Simulation summary

compound & space group & system & functional & remark & result & observed \\
\hline
SnC & P63mc & - & GW (G₀W₀@PBEsol) & - & calculated band gap 1.41 eV & - \\
BaCaTi2O6 & P4/mmm & +2% uniaxial strain along [001], other dimensions held & r²SCANh & - & calculated minimum direct band gap 3.056 eV & - \\
ordered W$_{0.5}$Mo$_{0.5}$Se$_2$ & - & two-dimensional structure, uniaxial ε = +0.8% along the shortest lattice translation & HSE06@PBE & - & E$_{vac}$ − E$_{CBM}$ 3.29 eV & - \\
orthorhombic Ga$_2$BP$_3$ & No. 44 & under an applied pressure of 10 GPa & PBE+D4 & - & CBM effective mass 0.32 m_0 & - \\
tetragonal ordered Nb$_{0.5}$Ta$_{0.5}$C & No. 123 & - & DFT-r2SCAN & - & K$_0$ 326 GPa & - \\
hexagonal Pt$_6$SnSi$_2$ & No. 189 & - & DFT-PBEsol & - & mass per unit volume 16.02 g cm⁻³; average nearest-neighbour interatomic distance 2.475 angstrom; lattice parameter along the a axis 6.846 angstrom; c-axis lattice parameter 3.434 angstrom; average nearest-neighbor distance at the 9-coordinate Sn site 2.685 angstrom & - \\
InGa2As3 & P3m1 & - & DFT (LDA) & doubtful: it includes the strain energy of another functional's geometry & E$_f$ -0.25 eV per atom & - \\
2H-SiC & - & (10$\bar{1}$0) biaxial strain, ε = +1.2% & DFT-PBEsol & - & hole effective mass (harmonic mean over directions) 0.668 m_0; strain energy 4.987 meV atom⁻¹; mean in-plane stress (negative in compression) 6.378 GPa & unstrained SiC (alpha, wurtzite, P63mc): hole mass 1 m_e (300 K) \\
δ′-LiAl$_3$ & No. 221 & - & DFT-r2SCAN & - & DOS near E$_F$ (about ±0.2 eV) 0.292 states/eV per atom; Fermi velocity averaged over the Fermi surface 12.59 10⁵ m/s & - \\
Mn2ZrTiO6 & R3 & -0.75% biaxial strain in the (0001) plane & revPBE & - & largest single-site spin moment (m$_{max}$) 4.194 Bohr magnetons & - \\
LaAgO2 & P-6m2 & - & DFT-PBE & - & lattice parameter along the a axis 4.203 angstrom; c-axis lattice parameter 4.810 angstrom; mass per unit volume 6.292 g cm⁻³; average nearest-neighbour interatomic distance 2.405 angstrom; distance from silver to the closest atom in its first coordination shell 2.405 angstrom; maximum first-shell Ag–neighbour separation r$_{max}$ 2.426 angstrom & - \\
YScInN3 & I4mm & -2% biaxial strain in the (100) plane & DFT-PBE & without LO-TO splitting & top zone-centre optical mode 592 cm-1 & - \\
hexagonal MoSSe & No. 186 & (0001) biaxial strain, ε = +0.8% & MACE-MPA-0+D3(BJ) (machine-learned potential) & without LO-TO splitting & top zone-centre optical mode 428 cm-1 & MoSSe (Janus 2H-type monolayer, P3m1): highest zone-centre phonon 444 cm⁻¹ (monolayer, 10 K, Raman) \\
monoclinic ordered Si$_{0.5}$Ge$_{0.5}$ & No. 8 & ε_[100] = -3%, uniaxial & DFT-PBEsol & - & strain energy 8.414 meV atom⁻¹; uniaxial stress (+ tensile, − compressive) -4.073 GPa & - \\
tetragonal Co$_2$NiCu & No. 139 & - & DFT-PBEsol & - & E$_f$ 0.11 eV per atom & - \\
cubic ZnAg$_2$Sn & No. 225 & - & DFT-PBE & - & E$_f$ 0.09 eV per atom & - \\
MgCdHg3ZnTe6 & P1 & +3.6% uniaxial strain along [010], other dimensions held & DFT (LDA) & - & strain energy 8.254 meV atom⁻¹; uniaxial stress (+ tensile, − compressive) 2.271 GPa & - \\
hexagonal BN & - & ε_[11$\bar{2}$0] = -1%, uniaxial & GFN1-xTB (tight binding) & - & strain energy 2.252 meV atom⁻¹; uniaxial stress (+ tensile, − compressive) -7.924 GPa & - \\
monoclinic ordered MoS$_{1.5}$Se$_{0.5}$ & No. 12 & - & DFT (LDA) & - & calculated band gap 0.66 eV & MoS1.5Se0.5 (alloy, P63/mmc): optical gap 1.79 eV (1 layer, photoluminescence) \\
trigonal PtSeTe & No. 164 & ordered P$\bar{3}$m1 structure with 25% unlike-atom pairs & r²SCAN+D3(BJ) & - & V/N 22.7 Å^3/atom & - \\
MoMnO4 & Cmmm & at 5 GPa & DFT-PBE & - & DOS near E$_F$ (about ±0.2 eV) 0.506 states/eV per atom; near-E$_F$ spin polarization -34.48 %; largest single-site spin moment (m$_{max}$) 2.689 Bohr magnetons & - \\
Ta2W2CN & P2/m & +0.75% uniaxial strain along [100] & DFT-r2SCAN & - & DOS near E$_F$ (about ±0.2 eV) 0.430 states/eV per atom; strain energy 0.456 meV atom⁻¹; uniaxial stress (+ tensile, − compressive) 1.846 GPa & - \\
Cr4CN3 & Pmmm & - & DFT-PBE & doubtful: it includes the strain energy of another functional's geometry & E$_f$ -0.24 eV per atom & - \\
RuPdGe2 & P21 & - & WC & doubtful & DOS near E$_F$ (about ±0.2 eV) 0.195 states/eV per atom & - \\
WMoS3Se & Cm & +0.75% biaxial strain in the (100) plane & SevenNet-0+D3(BJ) (machine-learned potential) & - & strain energy 1.593 meV atom⁻¹; mean in-plane stress (negative in compression) 1.885 GPa & - \\
rhombohedral CsPt$_2$Se$_3$ & No. 166 & (10$\bar{1}$0) biaxial strain, ε = +1% & DFT (LDA) & - & hole effective mass (harmonic mean over directions) 0.918 m_0; strain energy 0.912 meV atom⁻¹; mean in-plane stress (negative in compression) 0.577 GPa & - \\
Ba2HfZrO6 & Fm-3m & -2% biaxial strain in the (001) plane & DFT-PBEsol & doubtful & hole effective mass (harmonic mean over directions) 1.166 m_0 & - \\
In3AlO6 & R3 & -1.6% biaxial strain in the (0001) plane & DFT-PBE & - & ε$_{zz}$ (z normal to the (0001) plane) 1.414 % & - \\
Ru4GeSi3 & R3 & - & DFT (LDA) & - & V/N 13.0 Å^3/atom & - \\
rhombohedral RhCo$_4$Ni$_2$ & No. 160 & +3% (0001) biaxial strain, out-of-plane dimension fixed & DFT-PBE & - & average nearest-neighbour interatomic distance 2.522 angstrom; distance from rhodium to the closest atom in its first coordination shell 2.625 angstrom; maximum first-shell Rh–neighbour separation r$_{max}$ 2.657 angstrom & - \\
ZrSe$_3$ & - & two-dimensional structure & DFT (LDA) & - & valence band maximum below the vacuum level 5.35 eV & - \\
MgTiO3 & R3m & - & rigid-ion Morse (force field) & doubtful: the cell is unstable against strain in DFT & K$_0$ 140 GPa & MgTiO3 (R-3): bulk modulus 161 GPa (single crystal, high-pressure single-crystal X-ray diffraction) \\